Computed values

* fcc nickel: PBEsol C12 183.8 GPa, C44 145.6 GPa, maximum local spin moment 0.585 μ_B, ν (Hill average) 0.298, speed of sound (longitudinal, polycrystalline) 6.267 km s⁻¹, aggregate shear-wave velocity V_S 3.359 km s⁻¹; vs observed: C12 = 154.9 GPa (single crystal, 300 K), C44 = 124.7 GPa (cubic, single crystal, 298 K), ordered moment = 0.6 μB (for Ni, reduced to saturation at 0 K), Poisson's ratio = 0.31 (293 K), longitudinal speed of sound = 6040 m/s (298 K), transverse speed of sound = 3 km/s (approximate)
* bcc Fe [Im-3m]: PBE C12 148.5 GPa, C44 97.63 GPa, maximum local spin moment 2.201 μ_B, ν (Hill average) 0.311, speed of sound (longitudinal, polycrystalline) 6.083 km s⁻¹, aggregate shear-wave velocity V_S 3.185 km s⁻¹; vs observed: C12 = 135 GPa (single crystal, 293 K), C44 = 118 GPa (bcc, single crystal, 298 K), ordered moment = 2.2 μB (bcc, for Fe, 0 K, neutron diffraction), Poisson's ratio = 0.28 (welded), longitudinal speed of sound = 5950 m/s (polycrystal, electrolytic), transverse speed of sound = 3.23 km/s (polycrystal, 293 K)
* beta-cobalt metal: PBEsol C12 196.2 GPa, C44 164.7 GPa, maximum local spin moment 1.587 μ_B, ν (Hill average) 0.293, speed of sound (longitudinal, polycrystalline) 6.482 km s⁻¹, aggregate shear-wave velocity V_S 3.505 km s⁻¹; vs observed: C12 = 160 GPa (298 K), C44 = 92 GPa (298 K), Poisson's ratio = 0.337 (β (fcc), 298 K); Co (P63/mmc): longitudinal speed of sound = 5.88 km/s (293 K), transverse speed of sound = 3000 m/s; Co (cubic close-packed (fcc), nanocrystalline, Fm-3m): ordered moment = 1.8 μB (film, 21.6 nm, for Co, 300 K, SQUID magnetometry)